First-principles data

Formula; Space group; System; Functional; Remark; Result; experimental value
monoclinic HfTiS4; P2/m; under 4 GPa; PBE+D3(BJ); -; volume 18 Å³ per atom; -
rutile TiO2; P42/mnm; -; PBEsol; -; volume 10 Å³ per atom; volume = 10.39 Å³/atom (300 K, diffraction)
monoclinic Ru2CoNiSi8; C2/m; +1% (001) biaxial strain; PBE; -; volume 14 Å³ per atom; -
zinc-blende CdTe; -; -; RPBE; -; computed smallest direct gap 0.624 eV; band gap = 1.45 eV (298 K)
LiLa4AuO8; Cmmm; +1.5% uniaxial strain along [001]; HSE06@PBE; -; computed smallest direct gap 3.410 eV; -
AgS; F-43m; on the lattice of AgSe; PBE; without LO-TO splitting; top optical phonon 128 cm⁻¹; -
ZrTi3Si8; Pmm2; -; PBEsol; -; "density 4.379 g/cm³; mean distance to the nearest neighbour 2.506 Å; lattice constant a 3.556 Å; lattice constant b 3.579 Å; lattice constant c 13.69 Å; mean distance from the Zr site to its 10 nearest neighbours 2.773 Å"; -
Zr2WMo3N6; P3m1; +1% biaxial strain in the (11-20) plane; r²SCAN; -; strain normal to the (11-20) plane -0.727 %; -
orthorhombic HfZr3O8; Pmm2; [100]–[010] shear strain: +6.75%; HSE06@PBE; -; computed band gap 5.8 eV; -
alpha-HgI2; -; +1.2% (001) biaxial strain; PBE+D3(BJ); -; "energy relative to the unstrained cell 0.650 meV/atom; mean in-plane stress, positive in tension 0.216 GPa"; -
hexagonal Ru3Rh; P-6m2; -1% (0001) biaxial strain; PBE; -; "lattice constant a 2.695 Å; lattice constant c 8.681 Å; density 12.35 g/cm³; mean distance to the nearest neighbour 2.647 Å; shortest distance from Rh to its first shell of neighbours 2.695 Å; longest distance from Rh to its first shell of neighbours 2.710 Å"; -
cubic NiSi; F-43m; under 12 GPa; r²SCAN; -; "density of states within about 0.2 eV of the Fermi level 0.425 states/eV per atom; mean Fermi velocity 9.335 10⁵ m/s"; -
hexagonal Mn2ZnCoGe2; P-6m2; -; optB88-vdW; -; "density of states within about 0.2 eV of the Fermi level 0.580 states/eV per atom; spin polarisation near the Fermi level -0.66 %; largest spin moment on one atom 2.556 μB"; -
cubic MoRuSi; F-43m; -; LDA; -; volume 16 Å³ per atom; -
monoclinic Pb4S3Te; Cm; -; PBE0@PBE; -; computed smallest direct gap 2.069 eV; -
monoclinic MgZn4O5; Cm; -; SevenNet-l3i5 (machine-learned potential); -; bulk modulus 129 GPa; -
rhombohedral YSc3O6; R3; +2.4% strain applied along the [0001] axis; PBEsol; -; mean transverse strain -0.364 %; -
rhombohedral Bi2RuFeO6; R3; +0.8% strain applied along the [0001] axis; r²SCAN; -; volume 13 Å³ per atom; -
cubic VCoSi; F-43m; (001) biaxial strain, ε∥ = +3%, ε⊥ = 0; GW (G₀W₀@PBE); -; computed band gap 0.7 eV; -
orthorhombic InGaAlP3; C222_1; -; r2SCAN+SOC; doubtful: it includes the strain energy of another functional's geometry; energy of formation -0.5 eV per atom; -
hexagonal ScB2N3; P6_3/mmc; -; rev-vdW-DF2; -; volume 11 Å³ per atom; -
monoclinic InGaSb2; Cm; -1.2% (100) biaxial strain; PET-OMAD-S (machine-learned potential); -; volume 31 Å³ per atom; -
bct Sn; I4/mmm; -3.6% strain applied along the [100] axis; PBEsol; doubtful; energy relative to the unstrained cell 3.691 meV/atom; -
rhombohedral Y2GaAl2N5; R3m; -; LDA; -; computed smallest direct gap 2.252 eV; -
wurtzite ZnTe; -; -; PBE0@PBE; -; computed band gap 2.7 eV; ZnTe (P63mc): band gap = 2.3 eV (nanostructure, micro-photoluminescence of single nanowires at room temperature)
fluorite-type PtAl2; Fm-3m; +1% (001) biaxial strain; RPBE; -; lowest optical phonon at the zone centre (negative if imaginary) 221.7 cm⁻¹; -
orthorhombic TaWMoAs3; Amm2; at the lattice parameters of TaWMoP3; PBEsol; -; density of states within about 0.2 eV of the Fermi level 0.420 states/eV per atom; -
PtSe2; Pa-3; -; LDA; -; volume 19 Å³ per atom; PtSe2 (P-3m1): volume = 20.18 Å³/atom (diffraction)
hexagonal HgIn; P-6m2; -; PBE; doubtful; mean Fermi velocity 11.59 10⁵ m/s; -
tetragonal Ba2TiPbO6; P4mm; -; MACE-MPA-0 (machine-learned potential); -; lowest optical phonon at the zone centre (negative if imaginary) 63.02 cm⁻¹; -
cubic K2AgGaF6; Fm-3m; at the lattice parameters of K2AgInF6; PET-OMat-S+D3(BJ) (machine-learned potential); without LO-TO splitting; top optical phonon 472 cm⁻¹; -
tetragonal NiAg2Zn; P4/mmm; -; revPBE; -; "density of states within about 0.2 eV of the Fermi level 0.328 states/eV per atom; mean Fermi velocity 5.983 10⁵ m/s"; -